Relaxed structures from a DFT study of Au on Sb's site in Sb2S3 (Pnma)

They can include metastable forms and reference structures, such as a clean host or a free molecule. Learned potentials proposed many of the starting structures, and made any amorphous part.

A periodic cell (AuS36Sb23), relaxed in r2SCAN+rVV10 with forces of up to 0.17 eV/Å left:
60
Lattice="0 0 -11.2231 0 -11.4668 0 -11.522 0 0" pbc="T T T"
Sb -3.792 -10.333 -11.22
Sb -9.698 -6.894 -10.749
Sb -1.826 -6.897 -10.732
Sb -5.76 -6.936 -10.37
S -5.787 -1.476 -10.138
S -9.599 -1.413 -10.138
S -1.975 -1.433 -10.13
S -9.833 -9.268 -9.814
S -1.671 -9.255 -9.799
S -5.781 -9.23 -9.442
Sb -7.712 -2.572 -8.895
Sb -3.856 -2.588 -8.892
Sb -0.015 -2.522 -8.907
S -11.51 -6.272 -8.847
S -3.808 -6.375 -8.722
S -7.707 -6.327 -8.721
S -3.853 -0.56 -7.364
S -7.697 -0.547 -7.364
S -0.009 -0.507 -7.364
Sb -7.705 -8.284 -7.204
Sb -3.817 -8.327 -7.174
Sb -11.505 -8.21 -7.209
S -9.612 -3.45 -6.576
S -1.909 -3.453 -6.585
S -5.768 -3.445 -6.587
S -5.749 -7.321 -5.912
S -1.899 -7.157 -5.932
S -9.599 -7.14 -5.914
Sb -9.615 -1.167 -5.628
Sb -5.778 -1.178 -5.615
Sb -1.939 -1.172 -5.628
Sb -7.674 -4.551 -4.837
Sb -11.511 -4.537 -4.816
Sb -3.831 -4.547 -4.836
S -0.017 -9.991 -4.546
S -7.761 -10.106 -4.43
S -3.766 -10.115 -4.449
S -7.672 -2.286 -3.859
S -3.858 -2.279 -3.868
S -0.002 -2.279 -3.826
Sb -5.772 -9.033 -3.219
Sb -9.656 -8.902 -3.234
Sb -1.895 -8.905 -3.249
S -9.571 -5.153 -3.075
S -5.751 -5.226 -3.088
S -1.94 -5.146 -3.078
S -5.738 -11.043 -1.741
S -9.84 -10.9 -1.616
S -1.707 -10.899 -1.606
Sb -5.748 -3.217 -1.558
Sb -9.557 -3.123 -1.569
Sb -1.934 -3.122 -1.556
S -11.512 -7.454 -1.293
S -7.667 -8.091 -1.05
S -3.858 -8.08 -1.021
S -7.666 -4.297 -0.294
S -3.816 -4.301 -0.289
S -11.503 -4.137 -0.262
Au -0.006 -10.138 -0.081
Sb -7.741 -10.334 -0.001

A periodic cell (AuS36Sb23, charge +2), relaxed in r2SCAN+rVV10 with forces of up to 0.15 eV/Å left:
60
Lattice="0 0 -11.2231 0 -11.4668 0 -11.522 0 0" pbc="T T T"
Sb -3.751 -10.134 -11.126
Au -11.278 -10.004 -10.879
Sb -5.7 -6.892 -10.552
Sb -1.871 -6.812 -10.382
Sb -9.503 -6.914 -10.275
S -1.945 -1.424 -10.262
S -9.618 -1.494 -10.205
S -5.798 -1.469 -10.236
S -1.613 -9.213 -9.506
S -9.577 -9.303 -9.383
S -5.66 -9.174 -9.442
Sb -7.699 -2.578 -8.957
Sb -3.842 -2.557 -8.998
Sb -0.04 -2.539 -8.962
S -3.722 -6.313 -8.671
S -11.451 -6.259 -8.583
S -7.731 -6.333 -8.64
S -7.709 -0.566 -7.408
S -3.868 -0.578 -7.429
S -0.024 -0.544 -7.406
Sb -3.938 -8.421 -7.279
Sb -11.395 -8.363 -7.187
Sb -7.707 -8.367 -7.041
S -1.939 -3.488 -6.661
S -9.618 -3.472 -6.642
S -5.779 -3.504 -6.644
S -5.741 -7.218 -6.013
S -1.914 -7.228 -5.995
S -9.554 -7.225 -5.824
Sb -9.614 -1.213 -5.667
Sb -5.778 -1.227 -5.679
Sb -1.94 -1.233 -5.682
Sb -7.701 -4.572 -4.881
Sb -3.876 -4.559 -4.918
Sb 0 -4.557 -4.887
S -4.036 -10.155 -4.734
S -0.078 -9.986 -4.557
S -7.812 -10.06 -4.388
Sb -2.105 -8.654 -3.894
S -7.701 -2.326 -3.874
S -3.876 -2.321 -3.897
S -0.026 -2.31 -3.895
Sb -5.812 -8.998 -3.304
S -5.771 -5.276 -3.15
S -1.946 -5.245 -3.171
Sb -9.764 -8.835 -3.144
S -9.623 -5.231 -3.129
S -5.673 -10.957 -1.722
S -0.582 -8.013 -1.568
Sb -5.773 -3.281 -1.63
Sb -1.911 -3.277 -1.598
Sb -9.611 -3.238 -1.578
S -9.765 -10.798 -1.413
S -1.321 -9.964 -1.389
S -7.606 -8.04 -0.898
S -3.852 -7.877 -0.876
S -11.52 -4.385 -0.328
S -7.699 -4.372 -0.324
S -3.831 -4.366 -0.324
Sb -7.572 -10.362 -0.002

A periodic cell (AuS36Sb23, charge -2), relaxed in r2SCAN+rVV10:
60
Lattice="0 0 -11.2231 0 -11.4668 0 -11.522 0 0" pbc="T T T"
Sb -7.718 -10.233 -11.123
Sb -3.796 -10.232 -11.108
Sb -9.726 -7.005 -10.66
Sb -1.796 -6.995 -10.648
Sb -5.753 -6.767 -10.272
S -9.617 -1.432 -10.14
S -5.792 -1.44 -10.136
S -1.972 -1.45 -10.133
S -9.572 -9.116 -9.407
S -5.758 -9.082 -9.41
S -1.929 -9.112 -9.411
Sb -7.717 -2.571 -8.911
Sb -3.864 -2.58 -8.9
Sb -0.026 -2.556 -8.913
S -11.511 -6.21 -8.776
S -7.625 -6.103 -8.655
S -3.869 -6.122 -8.662
S -7.69 -0.551 -7.362
S -3.863 -0.553 -7.364
S -0.012 -0.545 -7.367
Sb -11.503 -8.216 -7.298
Sb -7.677 -8.15 -7.235
Sb -3.808 -8.168 -7.227
S -9.608 -3.465 -6.595
S -5.766 -3.461 -6.568
S -1.923 -3.464 -6.604
S -9.612 -7.163 -5.9
S -1.873 -7.169 -5.906
S -5.73 -7.133 -5.823
Sb -9.618 -1.192 -5.627
Sb -5.779 -1.186 -5.601
Sb -1.938 -1.194 -5.63
Sb -11.515 -4.602 -4.816
Sb -7.663 -4.588 -4.844
Sb -3.85 -4.585 -4.847
S -0.019 -10.106 -4.559
S -7.653 -10.006 -4.6
S -3.888 -10.012 -4.594
S -7.695 -2.307 -3.863
S -3.84 -2.303 -3.866
S -0.007 -2.314 -3.855
Sb -9.585 -9.064 -3.253
Sb -1.96 -9.072 -3.25
Sb -5.775 -8.951 -3.248
S -9.593 -5.193 -3.07
S -5.755 -5.172 -3.072
S -1.921 -5.194 -3.069
S -9.289 -11.153 -1.837
S -2.224 -11.153 -1.817
S -5.753 -10.922 -1.663
Sb -9.583 -3.135 -1.573
Sb -5.75 -3.132 -1.567
Sb -1.916 -3.144 -1.57
Au -11.516 -11.223 -1.314
S -7.718 -8.046 -1.028
S -3.8 -8.042 -1.006
S -11.517 -7.923 -0.99
S -7.654 -4.251 -0.314
S -3.841 -4.26 -0.311
S -11.505 -4.201 -0.29

A periodic cell (AuS36Sb23, charge -1, atomic moments summing to 0.7 μB), relaxed in r2SCAN+rVV10 with forces of up to 0.13 eV/Å left:
60
Lattice="0 0 -11.2231 0 -11.4668 0 -11.522 0 0" pbc="T T T"
Sb -9.684 -6.941 -10.745
Sb -1.833 -6.932 -10.717
Sb -5.756 -6.911 -10.355
S -5.788 -1.474 -10.133
S -9.597 -1.416 -10.139
S -1.976 -1.43 -10.13
S -9.771 -9.246 -9.743
S -1.746 -9.226 -9.718
S -5.765 -9.187 -9.425
S -11.51 -6.262 -8.86
Sb -7.712 -2.577 -8.894
Sb -3.857 -2.589 -8.891
Sb -0.018 -2.521 -8.917
S -7.679 -6.272 -8.716
S -3.815 -6.293 -8.725
S -3.855 -0.559 -7.367
S -7.698 -0.548 -7.367
S -0.012 -0.513 -7.366
Sb -7.685 -8.256 -7.222
Sb -3.799 -8.283 -7.222
Sb -11.499 -8.197 -7.244
S -9.614 -3.447 -6.576
S -5.769 -3.443 -6.591
S -1.911 -3.449 -6.587
S -5.728 -7.285 -5.92
S -9.598 -7.132 -5.935
S -1.882 -7.15 -5.946
Sb -9.614 -1.162 -5.622
Sb -5.781 -1.173 -5.612
Sb -1.943 -1.167 -5.626
Sb -11.515 -4.551 -4.815
Sb -7.682 -4.552 -4.841
Sb -3.831 -4.554 -4.839
S -7.736 -10.078 -4.515
S -3.788 -10.1 -4.515
S -0.009 -10.039 -4.541
S -7.679 -2.282 -3.863
S -3.855 -2.281 -3.871
S -0.003 -2.281 -3.832
Sb -5.766 -9.038 -3.257
Sb -9.639 -8.966 -3.218
Sb -1.902 -8.986 -3.224
S -9.574 -5.155 -3.077
S -5.754 -5.213 -3.09
S -1.938 -5.15 -3.078
S -5.747 -11.032 -1.762
S -9.732 -10.956 -1.657
S -1.792 -10.963 -1.638
Sb -5.748 -3.196 -1.562
Sb -9.56 -3.115 -1.573
Sb -1.931 -3.113 -1.565
S -11.506 -7.523 -1.269
S -7.663 -8.085 -1.066
S -3.855 -8.078 -1.046
S -7.663 -4.283 -0.304
S -3.82 -4.285 -0.302
S -11.504 -4.14 -0.28
Au -0.006 -10.182 -0.088
Sb -7.764 -10.327 -0.023
Sb -3.771 -10.32 -0.01

A periodic cell (AuS36Sb23, charge +1, atomic moments summing to 0.7 μB), relaxed in r2SCAN+rVV10 with forces of up to 0.21 eV/Å left:
60
Lattice="0 0 -11.2231 0 -11.4668 0 -11.522 0 0" pbc="T T T"
Sb -9.638 -6.822 -10.634
Sb -1.897 -6.847 -10.609
Sb -5.758 -6.947 -10.421
S -5.797 -1.459 -10.158
S -9.625 -1.405 -10.15
S -1.962 -1.431 -10.138
S -9.821 -9.229 -9.816
S -1.668 -9.232 -9.79
S -5.777 -9.234 -9.471
Sb -3.863 -2.564 -8.905
Sb -7.725 -2.547 -8.915
Sb -0.024 -2.518 -8.889
S -11.51 -6.258 -8.803
S -3.813 -6.384 -8.708
S -7.698 -6.334 -8.718
S -3.868 -0.562 -7.351
S -7.699 -0.557 -7.347
S -0.014 -0.516 -7.35
Sb -3.803 -8.359 -7.157
Sb -7.69 -8.314 -7.208
Sb -11.495 -8.242 -7.197
S -9.614 -3.466 -6.58
S -5.77 -3.469 -6.584
S -1.923 -3.462 -6.602
S -5.74 -7.319 -5.94
S -9.578 -7.158 -5.929
S -1.894 -7.171 -5.94
Sb -9.633 -1.194 -5.607
Sb -5.79 -1.203 -5.61
Sb -1.948 -1.194 -5.616
Sb -0.004 -4.545 -4.851
Sb -7.688 -4.57 -4.838
Sb -3.853 -4.566 -4.833
S -0.006 -9.991 -4.579
S -3.764 -10.093 -4.461
S -7.748 -10.098 -4.43
S -3.853 -2.305 -3.851
S -7.683 -2.313 -3.841
S -0.014 -2.3 -3.836
Sb -9.633 -8.881 -3.296
Sb -1.899 -8.882 -3.307
Sb -5.767 -8.992 -3.207
S -9.596 -5.189 -3.082
S -5.754 -5.245 -3.089
S -1.927 -5.195 -3.077
S -5.726 -11.016 -1.751
S -9.844 -10.844 -1.634
S -1.687 -10.849 -1.626
Sb -9.571 -3.158 -1.579
Sb -5.751 -3.224 -1.567
Sb -1.929 -3.172 -1.564
S -0.001 -7.464 -1.204
S -7.657 -8.059 -1.048
S -3.845 -8.056 -1.019
S -7.672 -4.297 -0.297
S -3.817 -4.309 -0.284
S -11.493 -4.222 -0.274
Au -11.519 -10.041 -0.111
Sb -7.718 -10.314 -0.016
Sb -3.781 -10.32 -0.008

A periodic cell (AuS36Sb23), relaxed in r2SCAN+rVV10 with forces of up to 0.17 eV/Å left:
60
Lattice="0 0 -11.2231 0 -11.4668 0 -11.522 0 0" pbc="T T T"
Sb -5.768 -6.95 -10.524
Sb -9.655 -6.994 -10.275
Sb -1.897 -7.004 -10.307
S -9.617 -1.458 -10.195
S -1.942 -1.457 -10.193
S -5.775 -1.448 -10.185
S -5.772 -9.267 -9.621
S -9.631 -9.303 -9.504
S -1.907 -9.302 -9.494
Sb -7.691 -2.568 -8.937
Sb -3.854 -2.569 -8.94
Sb -0.012 -2.542 -8.91
S -7.643 -6.359 -8.726
S -3.897 -6.344 -8.745
S -0.02 -6.354 -8.452
S -7.689 -0.56 -7.397
S -3.837 -0.561 -7.397
S -0.004 -0.515 -7.408
Sb -7.635 -8.422 -7.203
Sb -3.876 -8.392 -7.201
S -5.756 -3.459 -6.633
S -9.599 -3.431 -6.615
S -1.914 -3.439 -6.611
Au -0.005 -7.737 -6.475
S -5.764 -7.246 -5.986
S -9.301 -7.181 -5.885
S -2.225 -7.128 -5.883
Sb -9.594 -1.156 -5.658
Sb -1.932 -1.16 -5.663
Sb -5.763 -1.206 -5.618
Sb -7.668 -4.544 -4.874
Sb -3.822 -4.544 -4.87
S -0.016 -9.503 -4.815
Sb -11.51 -4.521 -4.843
S -7.689 -10.038 -4.583
S -3.872 -10.041 -4.59
S -11.52 -2.281 -3.851
S -7.679 -2.273 -3.887
S -3.843 -2.272 -3.885
Sb -5.781 -8.965 -3.335
Sb -9.517 -8.766 -3.264
Sb -2.043 -8.795 -3.258
S -9.586 -5.194 -3.118
S -5.753 -5.217 -3.121
S -1.912 -5.197 -3.119
S -9.675 -10.914 -1.95
S -1.883 -10.929 -1.936
S -5.769 -10.95 -1.809
Sb -9.586 -3.197 -1.555
Sb -5.741 -3.219 -1.577
Sb -1.895 -3.194 -1.561
S -0.012 -8.032 -1.067
S -7.762 -8.018 -1.005
S -3.789 -8.011 -0.992
S -11.497 -4.32 -0.322
S -7.655 -4.323 -0.312
S -3.812 -4.326 -0.319
Sb -7.742 -10.308 -0.072
Sb -0.015 -10.31 -0.146
Sb -3.801 -10.304 -0.044

A periodic cell (AuS36Sb23, charge +2), relaxed in r2SCAN+rVV10 with forces of up to 0.15 eV/Å left:
60
Lattice="0 0 -11.2231 0 -11.4668 0 -11.522 0 0" pbc="T T T"
Sb -3.792 -10.326 -11.152
Sb -1.892 -7.086 -10.59
Sb -9.216 -6.601 -10.623
Sb -5.585 -6.875 -10.408
S -9.655 -1.415 -10.17
S -5.839 -1.444 -10.195
S -1.982 -1.427 -10.216
S -1.914 -9.348 -9.605
S -5.705 -9.232 -9.576
S -10.176 -8.503 -9.15
Sb -3.905 -2.546 -8.954
Sb -7.735 -2.552 -8.903
Sb -0.048 -2.505 -8.946
S -3.744 -6.369 -8.715
S -7.527 -6.256 -8.719
S -11.324 -6.892 -8.489
S -7.72 -0.56 -7.361
S -3.863 -0.561 -7.392
S -0.05 -0.505 -7.383
Sb -3.812 -8.452 -7.253
Sb -7.698 -8.405 -7.27
S -9.625 -3.456 -6.6
S -5.781 -3.483 -6.638
S -1.971 -3.475 -6.59
Au -11.484 -7.823 -6.293
S -5.74 -7.343 -6.029
S -9.252 -7.166 -5.817
S -2.212 -7.22 -5.813
Sb -1.946 -1.184 -5.693
Sb -9.618 -1.19 -5.626
Sb -5.796 -1.236 -5.609
Sb -3.851 -4.588 -4.878
Sb -7.712 -4.547 -4.896
Sb -0.017 -4.554 -4.814
S -7.678 -10.059 -4.671
S -11.505 -9.568 -4.678
S -3.88 -10.134 -4.453
S -7.707 -2.288 -3.883
S -3.909 -2.346 -3.829
S -0.029 -2.313 -3.822
Sb -5.796 -8.89 -3.535
Sb -9.472 -8.778 -3.298
Sb -2.032 -8.776 -3.214
S -5.803 -5.297 -3.131
S -9.612 -5.202 -3.104
S -1.934 -5.229 -3.108
S -9.587 -10.934 -1.981
S -1.81 -10.946 -1.881
S -5.892 -10.874 -1.788
Sb -5.724 -3.293 -1.658
Sb -9.631 -3.189 -1.565
Sb -1.924 -3.197 -1.584
S -11.489 -7.998 -1.153
S -3.766 -8.015 -0.974
S -7.716 -7.928 -0.931
S -7.717 -4.334 -0.285
S -3.826 -4.348 -0.32
S -0.015 -4.284 -0.307
Sb -11.518 -10.289 -0.236
Sb -7.672 -10.328 -0.191

A periodic cell (AuS36Sb23, charge -2), relaxed in r2SCAN+rVV10:
60
Lattice="0 0 -11.2231 0 -11.4668 0 -11.522 0 0" pbc="T T T"
Sb -5.742 -6.993 -10.551
Sb -9.652 -6.925 -10.454
Sb -1.83 -6.925 -10.465
S -9.626 -1.461 -10.165
S -1.939 -1.465 -10.159
S -5.782 -1.47 -10.146
S -9.601 -9.226 -9.565
S -1.9 -9.225 -9.557
S -5.749 -9.213 -9.52
Sb -7.695 -2.575 -8.885
Sb -3.866 -2.58 -8.886
Sb -0.016 -2.573 -8.9
S -11.514 -6.3 -8.834
S -3.797 -6.278 -8.766
S -7.706 -6.283 -8.75
S -7.705 -0.545 -7.398
S -3.837 -0.549 -7.396
S -0.007 -0.541 -7.397
Sb -7.676 -8.284 -7.189
Sb -3.795 -8.273 -7.201
S -5.767 -3.431 -6.67
S -9.607 -3.447 -6.59
S -1.911 -3.45 -6.592
Au -11.499 -7.047 -6.325
S -5.737 -7.224 -5.987
S -9.247 -7.142 -5.659
S -2.237 -7.118 -5.674
Sb -5.774 -1.197 -5.623
Sb -1.935 -1.151 -5.633
Sb -9.616 -1.146 -5.631
Sb -7.691 -4.57 -4.851
Sb -3.816 -4.575 -4.849
Sb -11.515 -4.499 -4.822
S -11.519 -10.037 -4.659
S -7.704 -10.104 -4.6
S -3.83 -10.118 -4.609
S -7.667 -2.262 -3.876
S -3.859 -2.26 -3.886
S 0 -2.195 -3.821
Sb -9.615 -8.963 -3.38
Sb -1.921 -8.994 -3.377
Sb -5.766 -9.046 -3.249
S -9.579 -5.157 -3.097
S -5.749 -5.245 -3.078
S -1.928 -5.155 -3.098
S -5.755 -11.055 -1.803
S -9.591 -10.999 -1.803
S -1.914 -11.009 -1.796
Sb -5.74 -3.213 -1.591
Sb -9.559 -3.115 -1.587
Sb -1.916 -3.113 -1.584
S -11.515 -8.064 -1.068
S -7.625 -8.098 -1.102
S -3.877 -8.097 -1.096
S -11.498 -4.228 -0.38
S -7.662 -4.285 -0.325
S -3.805 -4.281 -0.319
Sb -11.504 -10.307 -0.036
Sb -7.729 -10.324 -0.04
Sb -3.766 -10.317 -0.017

A periodic cell (AuS36Sb23, charge -1, atomic moments summing to 0.7 μB), relaxed in r2SCAN+rVV10:
60
Lattice="0 0 -11.2231 0 -11.4668 0 -11.522 0 0" pbc="T T T"
Sb -5.766 -6.98 -10.532
Sb -9.661 -6.966 -10.316
Sb -1.873 -6.97 -10.336
S -9.621 -1.456 -10.183
S -5.777 -1.452 -10.164
S -1.941 -1.455 -10.181
S -5.769 -9.262 -9.591
S -9.629 -9.281 -9.533
S -1.907 -9.279 -9.523
Sb -7.692 -2.566 -8.914
Sb -3.859 -2.568 -8.917
Sb -0.015 -2.546 -8.908
S -7.678 -6.325 -8.725
S -3.866 -6.315 -8.748
S -0.009 -6.371 -8.577
S -3.833 -0.551 -7.393
S -7.701 -0.55 -7.395
S -0.005 -0.52 -7.407
Sb -3.849 -8.321 -7.153
Sb -7.656 -8.344 -7.146
S -9.602 -3.432 -6.603
S -5.762 -3.438 -6.648
S -1.915 -3.434 -6.598
Au -0.011 -7.688 -6.473
S -5.756 -7.213 -5.963
S -9.277 -7.133 -5.78
S -2.255 -7.083 -5.784
Sb -1.935 -1.145 -5.652
Sb -5.766 -1.198 -5.609
Sb -9.597 -1.145 -5.649
Sb -7.679 -4.556 -4.861
Sb -3.819 -4.553 -4.862
S -0.015 -9.632 -4.807
Sb -11.512 -4.525 -4.84
S -7.69 -10.056 -4.588
S -3.861 -10.062 -4.602
S -7.674 -2.261 -3.882
S -3.849 -2.255 -3.88
S 0 -2.272 -3.849
Sb -5.773 -8.998 -3.291
Sb -2.003 -8.853 -3.301
Sb -9.551 -8.833 -3.302
S -9.586 -5.177 -3.108
S -5.753 -5.227 -3.097
S -1.918 -5.177 -3.11
S -9.656 -10.95 -1.91
S -1.891 -10.959 -1.905
S -5.766 -10.996 -1.807
Sb -9.577 -3.167 -1.559
Sb -5.743 -3.215 -1.584
Sb -1.902 -3.165 -1.565
S -7.702 -8.048 -1.056
S -0.013 -8.043 -1.079
S -3.839 -8.041 -1.035
S -11.497 -4.289 -0.334
S -7.66 -4.308 -0.314
S -3.811 -4.305 -0.319
Sb -7.746 -10.303 -0.058
Sb -0.01 -10.304 -0.116
Sb -3.797 -10.305 -0.039

A periodic cell (AuS36Sb23, charge +1, atomic moments summing to 0.7 μB), relaxed in r2SCAN+rVV10 with forces of up to 0.10 eV/Å left:
60
Lattice="0 0 -11.2231 0 -11.4668 0 -11.522 0 0" pbc="T T T"
Sb -3.8 -10.322 -11.161
Sb -1.801 -7.104 -10.617
Sb -9.227 -6.679 -10.618
Sb -5.539 -6.903 -10.443
S -9.67 -1.426 -10.162
S -5.844 -1.447 -10.17
S -1.976 -1.437 -10.196
S -1.912 -9.369 -9.637
S -5.693 -9.235 -9.59
S -10.108 -8.613 -9.189
Sb -7.741 -2.552 -8.879
Sb -3.914 -2.546 -8.922
Sb -0.052 -2.526 -8.935
S -7.526 -6.265 -8.75
S -3.717 -6.337 -8.736
S -11.3 -6.991 -8.646
S -7.742 -0.543 -7.368
S -3.863 -0.547 -7.386
S -0.053 -0.532 -7.377
Sb -7.695 -8.361 -7.214
Sb -3.796 -8.355 -7.206
S -5.79 -3.449 -6.656
S -9.637 -3.454 -6.583
S -1.97 -3.465 -6.572
Au -0.007 -7.586 -6.198
S -5.734 -7.286 -6.003
S -9.228 -7.109 -5.77
S -2.284 -7.124 -5.709
Sb -1.959 -1.177 -5.663
Sb -9.628 -1.179 -5.618
Sb -5.804 -1.217 -5.611
Sb -7.722 -4.538 -4.87
S -11.505 -9.692 -4.753
Sb -3.853 -4.565 -4.846
Sb -0.029 -4.543 -4.817
S -7.67 -10.051 -4.682
S -3.884 -10.138 -4.481
S -7.704 -2.265 -3.864
S -3.92 -2.297 -3.818
S -0.036 -2.285 -3.821
Sb -5.783 -8.912 -3.475
Sb -9.522 -8.831 -3.378
Sb -1.977 -8.867 -3.272
S -5.801 -5.279 -3.096
S -9.618 -5.186 -3.101
S -1.946 -5.201 -3.096
S -9.581 -10.963 -1.984
S -1.818 -11.005 -1.883
S -5.9 -10.927 -1.817
Sb -5.745 -3.272 -1.633
Sb -9.632 -3.176 -1.556
Sb -1.933 -3.176 -1.57
S -11.485 -8.048 -1.133
S -3.766 -8.057 -1.033
S -7.681 -7.945 -1.01
S -7.726 -4.321 -0.282
S -3.833 -4.32 -0.31
S -0.021 -4.292 -0.315
Sb -0.007 -10.355 -0.23
Sb -7.679 -10.311 -0.232

A periodic cell (AuS36Sb23, charge +2), relaxed in r2SCAN+rVV10 with forces of up to 0.13 eV/Å left:
60
Lattice="0 0 -11.2231 0 -11.4668 0 -11.522 0 0" pbc="T T T"
Sb -9.441 -7.062 -10.648
Sb -1.984 -7.07 -10.555
Sb -5.776 -6.854 -10.46
S -9.61 -1.422 -10.199
S -5.781 -1.436 -10.208
S -1.951 -1.42 -10.211
S -9.645 -9.251 -9.578
S -5.751 -9.209 -9.597
S -1.844 -9.274 -9.501
Sb -7.691 -2.537 -8.915
Sb -3.852 -2.512 -8.914
Sb -0.024 -2.459 -8.882
S -7.691 -6.372 -8.782
S -3.876 -6.383 -8.814
Sb -3.968 -8.592 -7.533
S -0.87 -6.279 -7.484
S -7.688 -0.528 -7.401
S -3.858 -0.503 -7.394
S -0.006 -0.435 -7.399
Sb -7.717 -8.462 -7.244
S -5.764 -3.432 -6.651
S -9.613 -3.411 -6.629
S -1.906 -3.329 -6.608
S -2.182 -7.154 -6.182
Au -11.49 -8.006 -6.139
S -5.749 -7.356 -6.126
S -9.305 -7.181 -5.85
Sb -9.604 -1.142 -5.66
Sb -5.807 -1.191 -5.609
Sb -1.952 -1.081 -5.633
Sb -7.697 -4.53 -4.878
Sb -3.852 -4.493 -4.861
Sb 0 -4.416 -4.825
S -3.748 -9.904 -4.671
S -7.603 -10.085 -4.611
S -11.405 -9.815 -4.625
S -7.689 -2.266 -3.895
S -3.849 -2.243 -3.875
S -0.004 -2.185 -3.81
Sb -5.694 -8.84 -3.573
Sb -9.425 -8.874 -3.269
S -5.753 -5.211 -3.155
Sb -1.883 -8.887 -3.084
S -9.591 -5.18 -3.119
S -1.934 -5.21 -3.133
S -9.548 -10.978 -1.87
S -1.901 -11.001 -1.858
S -5.698 -10.808 -1.843
Sb -5.743 -3.236 -1.563
Sb -1.898 -3.234 -1.551
Sb -9.604 -3.199 -1.545
S -11.505 -8.124 -1.137
S -7.7 -8.008 -1.003
S -3.702 -7.999 -0.989
S -11.499 -4.325 -0.305
S -7.658 -4.339 -0.3
S -3.824 -4.35 -0.299
Sb -7.658 -10.402 -0.116
Sb -3.782 -10.374 -0.052
Sb -11.436 -10.357 -0.025

A periodic cell (AuS36Sb23, charge +2), relaxed in r2SCAN+rVV10 with forces of up to 0.14 eV/Å left:
60
Lattice="0 0 -11.2231 0 -11.4668 0 -11.522 0 0" pbc="T T T"
S -11.501 -4.301 -11.132
Sb -9.472 -6.863 -10.601
Sb -2.001 -6.842 -10.617
Sb -5.739 -6.897 -10.451
S -5.78 -1.429 -10.205
S -9.558 -1.34 -10.099
S -1.967 -1.337 -10.093
S -5.749 -9.183 -9.5
S -11.516 -5.475 -9.402
S -9.814 -8.957 -9.219
S -1.673 -8.947 -9.236
Sb -7.698 -2.519 -8.928
Sb -3.839 -2.518 -8.938
Sb -0.003 -2.388 -8.842
S -7.639 -6.236 -8.731
S -3.85 -6.222 -8.747
Au -11.498 -8.155 -7.706
Sb -7.742 -8.305 -7.278
Sb -3.713 -8.282 -7.283
S -7.619 -0.527 -7.338
S -3.907 -0.529 -7.344
S -11.519 -0.408 -7.258
S -9.564 -3.426 -6.604
S -1.945 -3.433 -6.613
S -5.749 -3.49 -6.413
S -9.825 -7.384 -6.162
S -1.641 -7.302 -6.21
S -5.727 -7.195 -5.901
Sb -5.761 -1.112 -5.715
Sb -9.653 -1.19 -5.555
Sb -1.867 -1.195 -5.566
Sb -11.519 -4.629 -4.966
Sb -7.665 -4.643 -4.817
Sb -3.846 -4.636 -4.812
S -7.657 -10.018 -4.584
S -3.856 -10.029 -4.574
S -0.004 -10.136 -4.504
S -11.519 -2.339 -3.939
Sb -5.754 -8.734 -3.595
S -7.829 -2.437 -3.643
S -3.687 -2.424 -3.649
Sb -9.645 -8.964 -3.351
Sb -1.876 -8.979 -3.319
S -9.672 -5.373 -3.105
S -1.818 -5.364 -3.102
S -5.747 -5.23 -3.083
S -9.565 -10.993 -1.796
S -1.947 -10.987 -1.764
S -5.747 -10.915 -1.764
Sb -9.488 -3.338 -1.716
Sb -2.008 -3.311 -1.739
Sb -5.737 -3.154 -1.593
S -11.505 -8.056 -1.052
S -7.719 -8.065 -0.977
S -3.795 -8.06 -0.961
S -7.633 -4.278 -0.326
S -3.836 -4.267 -0.323
Sb -7.592 -10.373 -0.109
Sb -11.516 -10.329 -0.121
Sb -3.938 -10.349 -0.055

A periodic cell (AuS36Sb23, charge -1, atomic moments summing to 0.7 μB), relaxed in r2SCAN+rVV10:
60
Lattice="0 0 -11.2231 0 -11.4668 0 -11.522 0 0" pbc="T T T"
Sb -5.78 -7.008 -10.535
Sb -1.888 -7.009 -10.352
Sb -9.681 -7.004 -10.328
S -9.642 -1.475 -10.182
S -5.799 -1.467 -10.158
S -1.96 -1.468 -10.178
S -9.634 -9.319 -9.56
S -5.792 -9.301 -9.618
S -1.937 -9.321 -9.548
Sb -7.713 -2.585 -8.907
Sb -3.879 -2.586 -8.912
Sb -0.036 -2.564 -8.907
S -3.889 -6.349 -8.768
S -7.692 -6.35 -8.744
S -0.029 -6.443 -8.572
S -7.723 -0.564 -7.391
S -3.854 -0.568 -7.39
S -0.021 -0.539 -7.404
Sb -7.676 -8.346 -7.13
Sb -3.874 -8.337 -7.128
S -9.621 -3.453 -6.597
S -5.782 -3.453 -6.647
S -1.935 -3.454 -6.596
Au -0.03 -7.824 -6.543
S -5.774 -7.207 -5.963
S -9.304 -7.131 -5.796
S -2.261 -7.086 -5.805
Sb -9.614 -1.165 -5.644
Sb -5.788 -1.213 -5.605
Sb -1.955 -1.165 -5.649
Sb -7.709 -4.573 -4.857
Sb -3.842 -4.571 -4.852
S -0.035 -9.66 -4.844
Sb -0.011 -4.546 -4.84
S -7.708 -10.056 -4.603
S -3.88 -10.065 -4.62
S -7.696 -2.278 -3.874
S -3.868 -2.27 -3.876
S -0.021 -2.297 -3.849
Sb -5.79 -9.006 -3.278
Sb -9.569 -8.851 -3.32
Sb -2.02 -8.868 -3.322
S -9.604 -5.198 -3.103
S -5.772 -5.245 -3.094
S -1.939 -5.196 -3.105
S -9.68 -10.978 -1.942
S -1.907 -10.981 -1.934
S -5.786 -11.027 -1.84
Sb -9.598 -3.187 -1.553
Sb -5.763 -3.228 -1.585
Sb -1.921 -3.187 -1.558
S -7.725 -8.084 -1.088
S -3.852 -8.068 -1.059
S -0.031 -8.071 -1.089
S -11.517 -4.315 -0.328
S -7.678 -4.323 -0.313
S -3.833 -4.322 -0.316
Sb -7.76 -10.336 -0.078
Sb -3.817 -10.33 -0.056
Sb -0.024 -10.341 -0.145
